Calculated properties

Q: What does HSE06 give for a neutral Sr-on-La antisite ($\mathrm{Sr_{La}}$) in Sr$_{2}$La$_{4}$Sn$_{3}$O$_{2}$ [I4/mmm] (33-atom host supercell)?
A: The theoretical gap between filled and empty levels is 0.000 eV.

Task: estimate the r2SCAN+SOC result for the (100) surface of BaZnAlSi$_{2}$ [I$\bar{4}$m2] (film thickness 6.7 Å).
Answer: density of states within about 0.2 eV of the Fermi level 0.469 states/eV per atom

Q: What does HSE06 give for Zr$_{3}$Ir$_{2}$AuAl$_{3}$ [P$\bar{6}$2m]?
A: The theoretical band gap is 0.00 eV.

Q: What does r2SCAN+SOC give for the (001) surface of AuAlS2 [C2/c] (8.8 Å film)?
A: The electron affinity is 3.63 eV.

Task: estimate the PBEsol result for Cu$_{2}$ZnSiSe$_{4}$ [Fmm2].
Answer: onset of strong absorption (10 per μm) 1.684 eV, reflectance at 589 nm 30.55 %, refractive index at 589 nm 3.293, extinction coefficient at 589 nm 0.733, refractive index at 193 nm 2.131 and extinction coefficient at 193 nm 2.222

Q: What does r2SCAN+rVV10 give for Ti$_{3}$FeIr$_{2}$ [P4/mmm]?
A: The density of states within about 0.2 eV of the Fermi level is 0.649 states/eV per atom.

Task: estimate the HSE06+D3 result for a nanosheet of ordered In$_{0.5}$Ga$_{0.5}$Te [P$\bar{3}$m1] (2-layer slab).
Answer: ionization potential 5.41 eV

Q: What does SG4 give for RbLiWO$_{4}$ [I$\bar{4}$]?
A: The mean electron mass is 0.66 electron masses.

Q: What does LDA give for the (110) surface of AuSb [Fm$\bar{3}$m] (film thickness 10.0 Å)?
A: The work function is 5.00 eV.

Q: What does r2SCAN+D3(BJ)-ATM give for Ta replacing Y ($\mathrm{Ta_{Y}}$) (next to 12 Si) in Y$_{2}$RhSi$_{3}$ [P6$_{3}$/mmc] (1 of 8 replaced)?
A: The density of states within about 0.4 eV of the Fermi level is 0.285 states/eV per atom.

Task: estimate the HSE06 result for PbFe$_{2}$HfO$_{6}$ [Pmn2$_{1}$] (remark: not the ground state).
Answer: volume 11.6 Å³ per atom

Task: estimate the r2SCAN+rVV10 result for Cl replacing Se ($\mathrm{Cl_{Se}}$) (site 2 of 3) in ordered In$_{0.25}$Ga$_{0.75}$Te$_{0.25}$Se$_{0.75}$ [P3m1] (1 of 12 replaced) (remark: doubtful: it includes the strain energy of another functional's geometry).
Answer: substitution energy 0.69 eV

Q: What does r2SCAN give for Ca substituting for Zr in ZrO2 [Pca21] (1 in 8)?
A: The net spin moment of the cell is 2 μB and the largest spin moment on one atom is 0.488 μB.

Q: What does r2SCAN give for a neutral Cu-on-Mn antisite ($\mathrm{Cu_{Mn}}$) in Ti$_{4}$MnCu [P4/mmm] (24 atoms per supercell, pure elements as reference) (remark: doubtful: a missing or small moment may come from starting with too little spin, or none)?
A: The defect formation energy is -0.43 eV.

Q: What does r2SCAN give for Ca$_{3}$Hg$_{2}$AsP$_{3}$ [Cm]?
A: The energy of formation is -0.81 eV per atom.

Q: What does PET-OMat-S (machine-learned potential) give for the (110) surface of Fe4Rh5Zn [P4/mmm] (6.3 Å film)?
A: The surface energy is 1.90 J/m².

Task: estimate the HSE06 result for HgBi$_{2}$ [P$\bar{3}$m1] (remark: doubtful: it includes the strain energy of another functional's geometry).
Answer: energy of formation 0.05 eV per atom

Q: What does RS-DDH give for a neutral native In interstitial ($\mathrm{In_{i}}$) in MoZnInF$_{6}$ [P312] (27-atom host supercell)?
A: The theoretical widest gap near the Fermi level is 2.665 eV and the largest spin moment on one atom is 1.995 μB.

Task: estimate the PBEsol result for CeTi$_{2}$O$_{6}$ [P$\bar{3}$1m].
Answer: lowest optical phonon at the zone centre (negative if imaginary) 21.77 cm⁻¹

Task: estimate the r2SCAN result for NbMoCr$_{3}$C$_{2}$ [Cm].
Answer: volume 10.7 Å³ per atom

Task: estimate the AM05 result for In replacing Sn ($\mathrm{In_{Sn}}$) in Na$_{2}$SnBr$_{4}$ [Cmmm] (1 of 4 replaced).
Answer: substitution energy 0.49 eV

As measured, K2NaInSb2 (Cmce) has a = 14.032, b = 16.399, c = 7.009 Å (single crystal, single-crystal X-ray diffraction, on the paper's own axes).
Task: estimate the r2SCAN result for K$_{2}$NaInSb$_{2}$ [Cmce].
Answer: lattice constant a 14.10 Å, lattice constant b 16.48 Å and lattice constant c 7.034 Å

Q: What does LDA give for ordered MgAg$_{2}$Sn$_{0.5}$Ge$_{0.5}$Se$_{4}$ [C2] (remark: doubtful: the gap is so narrow that the bands may be inverted)?
A: The hole mass (harmonic mean over directions) is 0.130 m_e.

Q: What does HISS give for Sn replacing Ga ($\mathrm{Sn_{Ga}}$) (site 2 of 4) in Sr$_{3}$Ga$_{8}$ [C2/m] (1 of 24 replaced)?
A: The density of states within about 0.4 eV of the Fermi level is 0.263 states/eV per atom.

Q: What does HSE06 give for CuNiZn$_{2}$Si [P2/m]?
A: The volume is 13.6 Å³ per atom.

Q: What does r2SCAN give for Sn replacing Co ($\mathrm{Sn_{Co}}$) in Mn$_{2}$CoAl [F$\bar{4}$3m] (1 of 8 replaced) (remark: doubtful: the run may have ended in a false, metastable or unconverged electronic or spin state)?
A: The lattice constant a is 6.030 Å, the mean distance from the doped site to its 8 nearest neighbours is 2.778 Å and the change in volume per atom is 6.294 %.

Q: What does TPSSh give for Sr$_{4}$Ag$_{4}$Te$_{3}$SBr$_{4}$ [I4mm]?
A: The theoretical band gap is 1.60 eV.

Task: estimate the r2SCAN result for P substituting for O in LiH2OCl [Pmma] (1 in 8) (remark: doubtful).
Answer: largest spin moment on one atom 0.124 μB

Task: estimate the HSE06 result for the (100) surface of Cu$_{2}$SiSe$_{3}$ [Imm2] (film thickness 11.7 Å) (remark: doubtful: it includes the strain energy of another functional's geometry).
Answer: surface energy 0.19 J/m²

Task: estimate the r2SCAN result for the neutral P vacancy ($\mathrm{V_{P}}$) (site 4 of 6) in InAl$_{2}$P$_{3}$ [P3m1] (48 atoms per supercell, pure elements as reference) (remark: doubtful).
Answer: defect formation energy 2.70 eV

Q: What does PBEsol give for Mn$_{2}$Fe$_{4}$Ni [R$\bar{3}$m]?
A: The energy of formation is 0.03 eV per atom.

Task: estimate the HSE06 result for Ta$_{5}$WC$_{6}$ [C2/m].
Answer: density of states within about 0.4 eV of the Fermi level 0.285 states/eV per atom